DFT results

Calculations on a slab model of the (0001) surface of Si₃N₄ (about 7 Å thick, with As for the outermost N) with HSE06@PBE yield a calculated smallest direct gap of 2.046 eV.
With PBE0@PBE, we obtain for a two-dimensional (2D) nanosheet of In₂Te₅ (#36) (1 layer) a calculated smallest direct gap of 2.604 eV.
With HSE06@PBE, we obtain for GeSi₃ (#160) a calculated smallest direct gap of 1.658 eV.
Calculations on the (11-20) surface of CdHgS2 (R3m) (6.2 Å film) with HSE06@PBE yield a calculated smallest direct gap of 2.168 eV.
Calculations on the GaAl₃As₄ (010) surface (#8) (9.9 Å film) with HSE06@PBE yield a calculated smallest direct gap of 2.393 eV. In experiments on bulk Ga0.25Al0.75As (alloy, F-43m), the smallest direct gap is 2.42 eV (300 K, Schottky barrier photoresponse).
Calculations on GaAlO3 (Pmn21) with PBE+D3(BJ) yield a calculated smallest direct gap of 2.570 eV. Experimentally, GaAlO3 (alloy, R-3c) has a band gap of 6.45 eV (film, XPS energy-loss onset).
Calculations on 1T-HfSe₂ with PBE+D3(BJ) yield a calculated smallest direct gap of 1.380 eV. As measured, HfSe2 (P-3m1) has a smallest direct gap of 2.02 eV (1T, reflectivity).
With DFT-LDA, we obtain for LaSO (#64) a calculated smallest direct gap of 1.869 eV.
Calculations on a two-dimensional (2D) nanosheet of InTe (#194) (3 layers) with HSE06 hybrid DFT yield a calculated smallest direct gap of 1.498 eV. As measured, InTe (P63/mmc) has a band gap of 1.8 eV (film, 2 layers, scanning tunnelling spectroscopy).
With HSE06@PBE, we obtain for a two-dimensional (2D) nanosheet of InGaSeTe (#156) (1 layer) a calculated smallest direct gap of 2.412 eV.
With optB88-vdW, we obtain for a sheet of Sb2S3 (R-3m) (2 layers) a calculated smallest direct gap of 0.543 eV. Measurements on bulk Sb2S3 (Pnma) find a smallest direct gap of 1.72 eV (single crystal, direct, optical absorption).
Calculations on the Li₂PdO₂ (010) surface (#71) (5.7 Å film) with r2SCAN meta-GGA yield a calculated smallest direct gap of 1.793 eV.
Calculations on the (11-20) surface of RbAsF6 (R-3) (3.8 Å film) with HSE06@PBE yield a calculated smallest direct gap of 8.337 eV.
Calculations on the c-BAs (110) surface (8.5 Å film) with RPBE yield a calculated smallest direct gap of 1.367 eV. Experiment gives bulk BAs (F-43m) a smallest direct gap of 4.12 eV (298 K, ellipsometry).
Calculations on hexagonal MoTe₂ with DFT-LDA yield a calculated smallest direct gap of 1.048 eV. Experiment gives MoTe2 (P63/mmc) a smallest direct gap of 1.06 eV (spectroscopic ellipsometry).
Calculations on the InAl₂As₃ (100) surface (#119) (8.2 Å film) with PBE0@PBE yield a calculated smallest direct gap of 2.834 eV.
With HSE06 hybrid DFT, we obtain for TiO₂ (#62) a calculated smallest direct gap of 4.902 eV. Measurements on TiO2 (anatase, I41/amd) find a smallest direct gap of 3.5 eV.
With HSE06 hybrid DFT, we obtain for the Si₂GeN₄ (010) surface (#11) (5.9 Å film) a calculated smallest direct gap of 2.939 eV.
Calculations on the (11-20) surface of AlBN2 (R3m) (8.5 Å film) with DFT (PBEsol) yield a calculated smallest direct gap of 2.548 eV.
Calculations on the LaSi₂NbO₈ (100) surface (#119) (3.4 Å film) with HSE06@PBE yield a calculated smallest direct gap of 3.495 eV.
With r2SCAN+D3(BJ), we obtain for zinc-blende BSb a calculated smallest direct gap of 2.940 eV.
Calculations on C (R-3) with DFT (PBE) yield a calculated smallest direct gap of 4.839 eV. Measurements on C (Fd-3m) find a smallest direct gap of 7.3 eV (ultraviolet reflectance with Kramers-Kronig analysis).
With DFT (PBEsol), we obtain for the (010) surface of In2AlAsSb2 (Imm2) (19.8 Å film) a calculated smallest direct gap of 0.279 eV.
With DFT-LDA, we obtain for a slab model of the (110) surface of K₂SiF₆ (about 12 Å thick) a calculated smallest direct gap of 6.641 eV.
Calculations on CdZnO2 (Cm) with HSE06 hybrid DFT yield a calculated smallest direct gap of 1.544 eV.
Calculations on the (100) surface of InAl2P2As (Imm2) (4.0 Å film) with PBE0@PBE yield a calculated smallest direct gap of 3.467 eV.
With HSE06 hybrid DFT, we obtain for a two-dimensional (2D) nanosheet of 3R-MoSe₂ (#160) (1 layer) (remark: doubtful: the step to a band edge, which was taken from another method's bands, may not hold here) a calculated smallest direct gap of 2.133 eV. In experiments on bulk MoSe2 (2H, P63/mmc), the smallest direct gap is 1.69 eV (single crystal, 77 K, A exciton series limit, E perpendicular to c, exciton absorption series).
With HSEsol, we obtain for the Ga₃SbAs₂ (112̄0) surface (#156) (6.3 Å film) a calculated smallest direct gap of 1.021 eV.
Calculations on the rock-salt YN (001) surface (7.3 Å film) with DFT (PBE) yield a calculated smallest direct gap of 0.304 eV. In the lab, bulk YN (Fm-3m) shows a smallest direct gap of 1.45 eV (powder, optical absorption edge).
Calculations on a two-dimensional (2D) nanosheet of In₄Se₃S (#8) (2 layers) with PBE+D3(BJ) yield a calculated smallest direct gap of 1.213 eV.
With DFT (PBEsol), we obtain for the α-CuInSe₂ (110) surface (10.2 Å film) a calculated smallest direct gap of 0.532 eV. Experimentally, bulk CuInSe2 (I-42d) has a band gap of 1.03 eV.
With optB88-vdW, we obtain for a two-dimensional (2D) nanosheet of orthorhombic As (1 layer) a calculated smallest direct gap of 0.842 eV. Experimentally, bulk As (Cmce) has a band gap of 0.29 eV (quoted from a scanning tunnelling study).